Calculated properties

compound; space group; theory; volume [A^3/atom]; experiment
Ge2 Se1 Te1; R3m, rhombohedral; HSEsol; 26; -
Al4 Be3 N6; P6₃/mmc, hexagonal; DFT-HSE06; 9; -
CuO2; Pbca; r²SCAN+U+rVV10; 10; CuO2 (Fmmm): volume = 18.93 Å³/atom (diffraction)
GaSiAsTe2; Cc; DFT-HSE06; 28; -
Cu1 Te1; P-3m1, trigonal; DFT-r2SCAN; 24; Cu1 Te1 (Pmmn): volume = 21.37 Å³/atom (diffraction)
In2 Ni5 Zn3; C2/m, monoclinic; DFT-r2SCAN; 13; -
Al1 B1 La2 N4; I-4, tetragonal; DFT-HSE06; 12; -
Bi2 Ni1 O4; P4/ncc, tetragonal; DFT-r2SCAN; 15; -
Cu1 Pd1; R-3m, rhombohedral; DFT-r2SCAN; 13; Cu1 Pd1 (Pm-3m): volume = 13.34 Å³/atom (diffraction)
SrV2O(PO4)2; Pnma; r²SCAN+U; 13; volume = 12.43 Å³/atom (diffraction)
Cl4 Cs3 Tl1; P4/mmm, tetragonal; r²SCAN+rVV10; 32; -
Ag18 Ba3 K2; R-3m, rhombohedral; r²SCAN+rVV10; 24; -